With PET-OMat-S (machine-learned potential), we obtain for HfPd2Mn (space group I4/mmm) a shear modulus (Hill average) of 51.05 GPa, a Young's modulus (Hill average) of 132.0 GPa, an elastic constant C11 of 129.2 GPa, an elastic constant C12 of 70.69 GPa, an elastic constant C13 of 101.5 GPa and an elastic constant C33 of 202.8 GPa.
With r2SCAN+D3(BJ)-ATM, we obtain for NbMo2In9 (space group Fmmm) a calculated band gap of 0.00 eV.
With DFT (PBEsol), we obtain for Rb5CuO2Te (space group P4/mmm) a formation energy of -1.05 eV per atom.
Calculations on Ag2Cu3Al2 (space group C2/m) (uniaxial [001] strain of -2%) with DFT (PBEsol) yield a calculated band gap of 0.00 eV.
With AM05, we obtain for NiAs-type AlAs (space group P63/mmc) a volume of 18.2 Å³ per atom. In experiments on AlAs (F-43m), the volume is 22.67 Å³/atom (diffraction).
Calculations on ordered PbSe0.8Te0.2 (space group R-3m) (external pressure of 4 GPa) with PET-MAD-S 1.6 (machine-learned potential) yield a volume of 28.5 Å³ per atom.
With HSE06 hybrid DFT, we obtain for CsRb2BiF6 (space group R3) (-0.5% equibiaxial strain in (0001)) a volume of 24.1 Å³ per atom.
Calculations on Li5AuCu4 (space group Cmmm) with HSE06 hybrid DFT yield a volume of 13.8 Å³ per atom.
Calculations on Co2RuSn (space group Fm-3m) with DFT-LDA yield a formation energy of 0.19 eV per atom.
With r2SCAN meta-GGA, we obtain for ordered In0.6Al0.4Sb (space group Imm2) a lowest optical phonon at the zone centre (negative if imaginary) of 40.31 cm⁻¹, a mean lattice thermal conductivity at 300 K of 12.90 W/(m K) and a mean lattice thermal conductivity at 300 K with a single isotope of each element of 12.97 W/(m K).
With DFT (PBEsol), we obtain for ordered Fe3Sn0.5Si0.5 (space group P4/mmm) a lattice constant a of 3.954 Å, a lattice constant c of 6.013 Å, a density of 8.511 g/cm³ and a mean distance to the nearest neighbour of 2.445 Å.
With HSE06 hybrid DFT, we obtain for Li2InGaO4 (space group I-4) (external pressure of 3 GPa) a calculated band gap of 4.00 eV.
Calculations on HfIr2Cu (space group I4/mmm) with PET-OMat-S (machine-learned potential) (remark: without LO-TO splitting) yield a highest zone-center phonon of 178 cm⁻¹.
With PBEsol+DMFT, we obtain for Nb3P2 (space group P4/mbm) a largest lasting moment of a d shell in the paramagnet of 0.100 μB, a largest instantaneous moment of a d shell of 1.720 μB and a mass enhancement of the quasiparticles of 1.091.
With r2SCAN meta-GGA, we obtain for In2C3N6 (space group C2/m) a lowest optical phonon at the zone centre (negative if imaginary) of 73.73 cm⁻¹, a mean electronic relative permittivity of 4.916 and a long-wavelength refractive index (mean over directions) of 2.217.
With PET-OMat-S (machine-learned potential), we obtain for Ca3Fe2O5 (space group Immm) a shear modulus (Hill average) of 52.06 GPa, a Young's modulus (Hill average) of 131.7 GPa, a Poisson's ratio (Hill average) of 0.265, a longitudinal speed of sound in a polycrystal of 6.419 km/s, a transverse speed of sound in a polycrystal of 3.630 km/s and an elastic Debye temperature of 509.8 K.
With DFT (PBEsol), we obtain for Sc2HfTe4 (space group Cmmm) a density of states within about 0.2 eV of the Fermi level of 0.569 states/eV per atom, a shear modulus (Hill average) of 34.11 GPa, a Young's modulus (Hill average) of 84.46 GPa, a Poisson's ratio (Hill average) of 0.238, a longitudinal speed of sound in a polycrystal of 3.785 km/s and a transverse speed of sound in a polycrystal of 2.220 km/s.
With r2SCAN meta-GGA, we obtain for K2CdSnO4 (space group I-4) a density of 4.301 g/cm³, a mean distance to the nearest neighbour of 2.179 Å, a lattice constant a of 6.068 Å, a lattice constant c of 7.830 Å and a mean distance from the Sn site to its 4 nearest neighbours of 1.965 Å.
Calculations on Ti4Pt4SiGe3 (space group P-43m) with DFT (PBEsol) yield a transverse speed of sound in a polycrystal of 2.603 km/s and an elastic Debye temperature of 337.2 K.
Calculations on MnAg2AuS4 (space group I-42m) (-0.5% equibiaxial strain in (001)) with r2SCAN meta-GGA yield a magnetic moment of 0.26 μB per atom.
Calculations on calcium zirconium oxide (CaZrO3) (space group R-3c) with DFT-LDA (remark: doubtful: it includes the strain energy of another functional's geometry) yield a formation energy of -3.68 eV per atom. Experiment gives CaZrO3 (Pnma) a formation enthalpy of -1766.9 kJ/mol, or -3.6625 eV/atom (298 K).
With SevenNet-l3i5 (machine-learned potential), we obtain for LaYRu2Ge2Si4 (space group Amm2) a volume of 18.5 Å³ per atom.
Calculations on Al2Se3 (space group Cc) (+2% biaxial strain in the (001) plane) with DFT (PBEsol) yield a static dielectric constant of 9.8.
With vdW-DF3-opt1, we obtain for MgSc2O (space group R-3m) a volume of 16.8 Å³ per atom.
Calculations on zinc-blende Si0.5Ge0.5 ([110] axis strained by +1%, remaining dimensions unchanged) with HSE06 hybrid DFT yield a calculated smallest direct gap of 2.455 eV.
Calculations on MoSi2-type Ti2Pd (space group I4/mmm) (-1.5% biaxial strain in the (100) plane) with MS-B86bl yield a density of states within about 0.2 eV of the Fermi level of 0.589 states/eV per atom, a mean Fermi velocity of 4.388 10⁵ m/s, an energy relative to the unstrained cell of 5.770 meV/atom and a mean in-plane stress, positive in tension of -3.544 GPa.
Calculations on L12-ordered Fe3Pt (-2.4% equibiaxial strain in (110)) with HSE06 hybrid DFT (remark: doubtful: the cells may be in different spin or electronic states, so their differences needn't come from the stated change) yield an energy relative to the unstrained cell of -48.85 meV/atom and a mean in-plane stress, positive in tension of -2.089 GPa.
Calculations on MnAu2Ga (space group Fm-3m) with HISS yield a volume of 16.8 Å³ per atom.
With HISS+SOC, we obtain for ordered Ta3Te1.5S0.5 (space group Amm2) (uniaxial [010] strain of -1%) a calculated band gap of 0.00 eV.
Calculations on Cd2Hg2S3Se (space group Amm2) with PET-MAD-S 1.6 (machine-learned potential) yield a bulk modulus of 54 GPa.
With HSE06 hybrid DFT, we obtain for ruthenium monosilicide (RuSi) (space group Pnma) (in the PtSi lattice) a calculated band gap of 0.00 eV. Experiment gives unstrained RuSi (P213) a band gap of 0.31 eV (activated resistivity).
With r2SCAN-L, we obtain for Sn2GeSSe5 (space group P3m1) a calculated band gap of 0.25 eV.